Simulation summary

DFT (LDA) run on trigonal PbSiCSn (space group P3m1), at the lattice parameters of GeSiCSn finished: density of states within about 0.2 eV of the Fermi energy = 0.335 states/eV per atom
DFT (PBE) run on PdNi7Ge4Si4 (space group Pm) finished: atomic volume = 13 Å3/atom
DFT (PBE) run on Na2Al2SiGe (space group P4mm) finished: density of states within about 0.2 eV of the Fermi energy = 0.157 states/eV per atom
DFT (PBEsol) run on cubic BaLaRu2O6 (space group Fm-3m) finished: net magnetization = 0.3 Bohr magnetons per atom
DFT (r2SCAN) run on ZnIn2SiO6 (space group P-6m2) finished: atomic volume = 12 Å3/atom
WC run on As2SeTe2 (space group R-3m) (remark: doubtful: it includes the strain energy of another functional's geometry) finished: energy relative to the C2/m phase = -79.21 meV atom⁻¹
DFT (PBEsol) run on WReO6, 2D form (remark: doubtful) finished: density of states within about 0.2 eV of the Fermi energy = 0.272 states/eV per atom
DFT (LDA) run on orthorhombic NiZnO4 (space group Amm2), at the lattice parameters of NiCdO4 finished: net magnetization = 0.0 Bohr magnetons per atom
optB88-vdW run on monoclinic Na6ZnSb2 (space group C2/m) finished: density of states within about 0.2 eV of the Fermi energy = 0.288 states/eV per atom
PET-OMAD-S (machine-learned potential) run on monoclinic BST 50/50 (BaSrTi2O6) (space group Pm), +2.25% [010] uniaxial strain, lateral dimensions fixed (remark: doubtful: the cells may differ in a second way, such as a distortion that only some of them made, so their differences needn't come from the stated change) finished: total energy per atom referenced to zero strain = 5.566 meV atom⁻¹, uniaxial tensile stress (negative in compression) = 6.017 GPa
MACE-MPA-0 (machine-learned potential) run on Si (space group Ia-3) finished: bulk elastic modulus = 67 GPa [experimental value: bulk modulus = 117 GPa (Si-III (bc8), pressure derivative fixed at 5, compression)]
DFT (PBE) run on monoclinic BaNi2As2 (space group C2/m), biaxially strained by -2% in the (001) plane finished: atomic volume = 20 Å3/atom
DFT (LDA) run on fluorite-type CoSi2 (space group Fm-3m) finished: lowest q = 0 optical phonon frequency ν_opt (minus sign if imaginary) = 342.3 cm^-1
DFT (PBEsol) run on orthorhombic Na5LiS6 (space group Amm2) finished: formation energy = -0.9 eV atom⁻¹
DFT (PBEsol) run on trigonal InBN2 (space group P3m1) finished: lowest q = 0 optical phonon frequency ν_opt (minus sign if imaginary) = 175.6 cm^-1
DFT (PBE) run on cubic LaFeO3 (space group Pm-3m) finished: atomic volume = 12 Å3/atom [experimental value: LaFeO3 (Pnma): volume = 12.11 Å³/atom (diffraction)]
DFT (PBE) run on Sr4SSe3 (space group R-3m), +1% uniaxial strain along [11-20] finished: reciprocal of the direction-averaged inverse hole effective mass = 0.464 m₀, total energy per atom referenced to zero strain = 0.544 meV atom⁻¹, uniaxial tensile stress (negative in compression) = 0.620 GPa
DFT (PBE) run on tetragonal dimolybdenum phosphide (Mo2P) (space group I41/amd) finished: density of states within about 0.2 eV of the Fermi energy = 1.359 states/eV per atom
DFT (r2SCAN) run on tetragonal HgMgSeTe (space group P4/mmm) (remark: doubtful: it includes the strain energy of another functional's geometry) finished: formation energy = -0.6 eV atom⁻¹
PBE+U run on orthorhombic KCoVO4 (space group Pnma) finished: lattice parameter a = 6.970 angstrom, b-axis lattice constant = 6.216 angstrom, length of lattice vector c = 9.887 angstrom
hybrid DFT (HSE06) run on anatase TiO2 (space group I41/amd), -1% biaxial strain in the (110) plane finished: calculated Eg (direct) = 3.877 eV [experimental value: unstrained TiO2 (anatase, I41/amd): smallest direct gap = 3.5 eV]
DFT (r2SCAN) run on trigonal ordered Cd0.5Hg0.5Se (space group P3m1), biaxially strained by -0.5% in the (0001) plane finished: (0001) out-of-plane strain = 0.453 %
DFT (r2SCAN) run on orthorhombic In6P5As (space group C222), biaxially strained by +2.4% in the (001) plane finished: lattice parameter a = 6.082 angstrom, b-axis lattice constant = 18.23 angstrom, length of lattice vector c = 5.781 angstrom, ρ_calc = 4.758 g/cm³, average nearest-neighbour interatomic distance = 2.584 angstrom, shortest bond length from In to its first coordination sphere = 2.577 angstrom
DFT (PBEsol) run on Rb2TaNbO6 (space group Fm-3m), on the lattice of K2TaNbO6 (remark: without LO-TO splitting) finished: maximum zone-center phonon frequency (no LO-TO splitting) = 895 cm^-1
DFT (r2SCAN) run on rhombohedral Y3Pd4 (space group R-3), +4.5% axial strain in the [0001] direction finished: lattice parameter a = 13.01 angstrom, length of lattice vector c = 5.991 angstrom, ρ_calc = 7.860 g/cm³, average nearest-neighbour interatomic distance = 2.850 angstrom, shortest bond length from Y to its first coordination sphere = 2.837 angstrom, longest Y–X distance (X = first-shell neighbor) = 3.463 angstrom
DFT (PBEsol) run on cubic KLaSnRuO6 (space group F-43m) finished: formation energy = -1.9 eV atom⁻¹
DFT (PBEsol) run on Sb2STe2, sheet (remark: doubtful) finished: ionization energy = 4.9 eV
HSE06@PBE run on tetragonal platinum monosulfide (PtS) (space group P42/mmc), +1.8% shear deformation between [110] and [001] finished: calculated Eg (direct) = 1.603 eV [experimental value: unstrained PtS (tetragonal, B17, P42/mmc): optical gap = 0.8 eV (polycrystal)]
HSE06@PBE run on orthorhombic SnCaHf2O6 (space group Pmm2), under 6 GPa pressure finished: calculated Eg (direct) = 4.031 eV
MACE-MPA-0+D3(BJ) (machine-learned potential) run on beta-GaS (space group P63/mmc), -2.25% biaxial strain in the (0001) plane finished: total energy per atom referenced to zero strain = 11.07 meV atom⁻¹, direction-averaged in-plane stress σip (positive for tension) = -3.809 GPa
PET-MAD-S 1.6+D3(BJ) (machine-learned potential) run on trigonal platinum(IV) sulfide (PtS2) (space group P-3m1), biaxially strained by +1% in the (0001) plane (remark: doubtful: it relaxed to a cell whose proportions differ from the given one's by over 8%; without LO-TO splitting) finished: maximum zone-center phonon frequency (no LO-TO splitting) = 346 cm^-1 [experimental value: PtS2 (P-3m1): highest zone-centre phonon = 343 cm⁻¹ (film, Raman)]
DFT (PBEsol) run on InAlPAs (space group Pmm2) finished: atomic volume = 24 Å3/atom